Computed values

## Ca2Rh3AlSi4 in #115, neutral Rh antisite on the Ca site, cell size N_atoms = 30
r²SCAN results
average DOS within approximately ±0.4 eV of the Fermi level: 0.438 states/eV per atom

## Sc6ZrS8 in #225, neutral interstitial N, cell size N_atoms = 30
MS0 results
average DOS within approximately ±0.4 eV of the Fermi level: 0.401 states/eV per atom

## Mo2C (molybdenum hemicarbide) in #162
BEEF-vdW results
average DOS within approximately ±0.4 eV of the Fermi level: 0.678 states/eV per atom

## ordered Ge0.75Si0.25 in #148, Mn replacing Si, substituted fraction x = 1/16
r2SCAN+rVV10 results
average DOS within approximately ±0.4 eV of the Fermi level: 0.123 states/eV per atom
degree of spin polarisation around EF: 8.36 %
net spin magnetization integrated over the cell: 3.749 μ_B
largest atomic spin magnetic moment: 3.662 μ_B

## Sr2N2I in #15, P replacing N, substituted fraction x = 1/12
DFT-LDA results
average DOS within approximately ±0.4 eV of the Fermi level: 0.421 states/eV per atom

## Y2Pd3CuGa4 in P-4m2, neutral Y vacancy, 30-atom cell
GGA-PBEsol results
average DOS within approximately ±0.4 eV of the Fermi level: 0.551 states/eV per atom

## Ti4BN2 in Cmcm
r²SCAN results
average DOS within approximately ±0.4 eV of the Fermi level: 0.437 states/eV per atom

## VIrO5 in C2/c, neutral V vacancy, 28-atom cell
r2SCAN+D3(BJ) results
average DOS within approximately ±0.4 eV of the Fermi level: 0.352 states/eV per atom
degree of spin polarisation around EF: 23.70 %
net spin magnetization integrated over the cell: 3.027 μ_B
largest atomic spin magnetic moment: 0.774 μ_B

## AlB2-type VB2 in P6/mmm, Te substituting for B, 6.25% Te
GGA-PBEsol results
average DOS within approximately ±0.4 eV of the Fermi level: 0.556 states/eV per atom

## MgLaZnIn2 in I-4m2, neutral Zn vacancy, 25-atom cell
SOGGA results
average DOS within approximately ±0.4 eV of the Fermi level: 0.470 states/eV per atom

## URh2Si2 in #69
GGA-PBEsol results
average DOS within approximately ±0.4 eV of the Fermi level: 1.512 states/eV per atom
largest atomic spin magnetic moment: 1.652 μ_B
lab value: URh2Si2 (I4/mmm): ordered moment = 1.96 μB (powder, for U, 4.2 K, neutron diffraction)

## Ca4GaP in P4/mmm
r2SCAN+SOC results
average DOS within approximately ±0.4 eV of the Fermi level: 0.406 states/eV per atom

## Zr4C2SbS in #187
GGA-PBEsol results
average DOS within approximately ±0.4 eV of the Fermi level: 0.370 states/eV per atom

## Ti4MoSi3 in #65, neutral Ti-site vacancy, cell size N_atoms = 32
HSE results
average DOS within approximately ±0.4 eV of the Fermi level: 0.510 states/eV per atom

## Hf3V8Mo in Cm
r2SCAN+SOC results
average DOS within approximately ±0.4 eV of the Fermi level: 1.556 states/eV per atom

## TiMo3Te8 in #25
MS-B86bl results
average DOS within approximately ±0.4 eV of the Fermi level: 0.449 states/eV per atom

## La6IrTe2 in #157, Cl replacing Te, substituted fraction x = 1/6
HSE results
average DOS within approximately ±0.4 eV of the Fermi level: 0.784 states/eV per atom

## Au3Sb2 in P21/c
HSE results
average DOS within approximately ±0.4 eV of the Fermi level: 0.296 states/eV per atom

## AgCuBiO4 in Imma, neutral Bi interstitial, 28-atom cell
DFT-LDA results
average DOS within approximately ±0.4 eV of the Fermi level: 0.366 states/eV per atom
net spin magnetization integrated over the cell: 0.013 μ_B
largest atomic spin magnetic moment: 0.008 μ_B

## rock salt hafnium(IV) carbide, Ir replacing Hf, substituted fraction x = 1/16
WC results
average DOS within approximately ±0.4 eV of the Fermi level: 0.253 states/eV per atom

## CaYSc2Se4 in #10, Sr replacing Ca, substituted fraction x = 1/4
r²SCAN results
average DOS within approximately ±0.4 eV of the Fermi level: 0.507 states/eV per atom

## Nb4Cu3 in #65, Fe replacing Cu, substituted fraction x = 1/12
HISS results
average DOS within approximately ±0.4 eV of the Fermi level: 0.673 states/eV per atom

## corundum-type dititanium trioxide, Sb replacing Ti, substituted fraction x = 1/16
r2SCAN+D3(BJ)-ATM results
average DOS within approximately ±0.4 eV of the Fermi level: 0.472 states/eV per atom

## ZrPd5As in #123, neutral Zr-site vacancy, cell size N_atoms = 28
r2SCAN+D3(BJ) results
average DOS within approximately ±0.4 eV of the Fermi level: 0.290 states/eV per atom

## rock salt scandium monosulphide in #225
r²SCAN results
average DOS within approximately ±0.4 eV of the Fermi level: 0.533 states/eV per atom
Voigt–Reuss–Hill shear modulus: 58.11 GPa
Young's modulus E in the Hill approximation: 147.5 GPa
second-order elastic constant C11: 252.2 GPa
second-order elastic constant C12: 33.63 GPa
second-order elastic constant C44: 37.00 GPa

## WMo8 in #139
r²SCAN results
average DOS within approximately ±0.4 eV of the Fermi level: 0.579 states/eV per atom

## Hf4O in Pm-3m, Ti substituting for Hf (14-fold site), 1 in 32
optPBE-vdW results
average DOS within approximately ±0.4 eV of the Fermi level: 0.774 states/eV per atom

## Ni5AlAs in P4/mmm
HLE17 results
average DOS within approximately ±0.4 eV of the Fermi level: 0.326 states/eV per atom

## PtAuCuIn in #119, Fe replacing Pt, substituted fraction x = 1/8
HSE results
average DOS within approximately ±0.4 eV of the Fermi level: 0.275 states/eV per atom
degree of spin polarisation around EF: -6.30 %
largest atomic spin magnetic moment: 3.057 μ_B

## Pd in Fm-3m
r²SCAN results
average DOS within approximately ±0.4 eV of the Fermi level: 1.749 states/eV per atom

## Y2Pt4Ge3Si in #115, neutral Ge-site vacancy (4-fold site), cell size N_atoms = 30
r²SCAN results
average DOS within approximately ±0.4 eV of the Fermi level: 0.462 states/eV per atom

## CeCoIrB2C in #22
SG4 results
average DOS within approximately ±0.4 eV of the Fermi level: 1.006 states/eV per atom
ΔH_mix relative to CeIr2B2C (I4/mmm) and CeCo2B2C (I4/mmm): -23.01 meV/atom